Simulation summary

With DFT-r2SCAN, we obtain for In2Ga3As5 in Imm2 a lowest optical phonon at the zone centre (negative if imaginary) of 49.62 cm⁻¹, a mean lattice thermal conductivity at 300 K of 15.44 W/(m K) and a mean lattice thermal conductivity at 300 K with a single isotope of each element of 15.54 W/(m K).

With DFT-PBEsol, we obtain for yttrium pentaphosphide (YP₅) in P2₁/m (+1.6% uniaxial strain parallel to [010]) a volume of 20 Å³ per atom.

With PET-OMAD-S+D3(BJ) (machine-learned potential), we obtain for SnSi₃Ge₂N₈ in Pm a bulk modulus of 148 GPa.

Calculations on Cu₂YGeP in I4mm with LAK (remark: doubtful: it includes the strain energy of another functional's geometry) yield a formation energy of -0.5 eV per atom.

Calculations on SiGe in Imm2 ((001)-plane biaxial strain: -2.4%, cell clamped out of plane) with evGW0@r2SCAN yield a calculated smallest direct gap of 0.919 eV.

With DFT-HSE06, we obtain for Pd₂W in Immm (+2% (001) biaxial strain) (remark: without LO-TO splitting) a highest zone-center phonon of 229 cm⁻¹.

Experimentally, AlAs (F-43m) has a smallest direct gap of 3.02 eV (zincblende, 300 K, earlier measurement quoted from literature). Calculations on zinc-blende aluminium arsenide with GLLB-SC yield a calculated smallest direct gap of 3.315 eV.

With AM05, we obtain for Rb5AuI4 in I4/mmm (+0.5% biaxial strain in the (001) plane) a calculated smallest direct gap of 3.142 eV.

Calculations on NbTa3 in Immm (at 8 GPa) with DFT-HSE06 yield a lowest optical phonon at the zone centre (negative if imaginary) of 103.5 cm⁻¹.

With rVV10, we obtain for Se5S3 in P1 a bulk modulus of 17 GPa.

With optPBE-vdW, we obtain for Zn₃Ba₂Si in P6̄m2 a formation energy of -0.3 eV per atom.

With AM05, we obtain for InAsSSe3 in P1 a volume of 29 Å³ per atom.